- MoAs (110) surface (space group I41md), 4.7 Å slab: DFT-PBEsol γ_surf 1.5 J/m2
- 2H-WTe2 (space group P63/mmc), sheet, 4 layers: rev-vdW-DF2 E_vac − E_VBM 4.9 eV
- Na6TlBi (space group R-3m), Va_Bi[0], 32-atom supercell: DFT (LDA) electronic density of states near the Fermi level (within about 0.4 eV) 0.405 states/eV per atom
- Ti (space group Fm-3m), (110) surface, 5.7 Å film: PW91 electronic density of states near the Fermi level (within about 0.2 eV) 1.785 states/eV per atom
- Sb4SeTe5 (space group C2/m), sheet, 2 monolayers: HSE06@PBE calculated minimum direct energy gap 0.606 eV
- CaMgC4 (space group Cm), neutral C vacancy (site 4 of 4), 24-atom cell: DFT-PBE avg. 1NN radial relaxation around the defect (+ outward, − inward) -0.808 Å, displacement d_max of the most displaced host atom 0.815 Å
- Cd3Mg2ZnS4Se2 (space group P3m1): DFT-PBE reciprocal of the direction-averaged inverse hole effective mass 0.425 mₑ, E_mix (ref. Cd3Zn3S4Se2 and Cd3Mg3S4Se2, both P3m1) -2.970 meV per atom
- HfMoSi (space group Pnma), (010) surface, 3.5 Å film: DFT-PBEsol average nearest-neighbor distance 2.466 Å, height difference between the highest and lowest nuclei in the film 2.071 Å, minimum nearest-neighbour distance 2.255 Å
- La3AgGeS7 (space group P63), Va_S[0] (site 3 of 3), supercell size: 24 atoms, reference: pure elements: SevenNet-0+D3(BJ) (machine-learned potential) formation energy 1.9 eV
- In5GaAl4P10 (space group Pm): TPSS (remark: doubtful) average electron effective mass 0.37 mₑ
- Ga2AlP2As (space group Imm2): PET-OMat-S (machine-learned potential) elastic Debye temperature θ_D 404.6 K
- CdSnO3 (space group Pnma), Cu_Cd, 1 out of 8: vdW-DF2 (remark: doubtful: it includes the strain energy of another functional's geometry) ΔE_sub 2.3 eV
- K2HgO2 (110) surface (space group I4/mmm), 8.3 Å slab: HSE06@PBE E_vac − E_CBM 1.7 eV
- In9Ga3Se9TeS2 (space group P31m): DFT (LDA) (remark: doubtful: it includes the strain energy of another functional's geometry) E_mix (ref. In3GaSe3S and In3GaSe3Te, both P3m1) -4.429 meV per atom
- ZnGaPS (11-20) surface (space group R3m), 5.7 Å slab: HSE06@PBE calculated minimum direct energy gap 2.022 eV
- K2AgP (space group Cmcm): DFT-PBE atomic volume 29 A^3/atom [experiment: volume 28.14 Å³/atom (diffraction)]
- CsRb3H4 (space group Pm-3m): DFT (r2SCAN) speed of sound (longitudinal, polycrystalline) 2.776 km/s, transverse sound velocity v_t of the polycrystalline aggregate 1.673 km/s, elastic Debye temperature θ_D 180.0 K
- Ta3TiSi8 (space group C222), As_Si (next to 5 Si, 3 Ta and 2 Ti), As doping level: 6.25%: LAK electronic density of states near the Fermi level (within about 0.4 eV) 0.263 states/eV per atom
- Al4As3P (space group P-43m): DFT-PBE average electron effective mass 0.38 mₑ
- Si3As3N (0001) surface (space group P63/m), 9.6 Å slab: DFT (r2SCAN) E_vac − E_VBM 5.4 eV
- Mo3PtSSe4Te3 (space group Pm): DFT (LDA) (remark: doubtful: it includes the strain energy of another functional's geometry) E_form -0.4 eV/atom
- In2AlAsSb2 (space group Imm2), Zn_Al, doped at 1 in 5, biaxially strained by -4.5% in the (001) plane (tetragonal {001}): DFT-PBE lattice parameter a 4.270 Å, lattice parameter b 4.308 Å, length of lattice vector c 19.91 Å, mean dopant-site bond length (CN = 4) 2.578 Å, volume change per atom -0.025 %
- InGa2AlSb4 (11-20) surface (space group R3m), 11.0 Å slab: DFT (r2SCAN) E_vac − E_VBM 4.8 eV
- orthorhombic Mo2C (001) surface, 10.4 Å slab: revPBE electronic density of states near the Fermi level (within about 0.2 eV) 0.737 states/eV per atom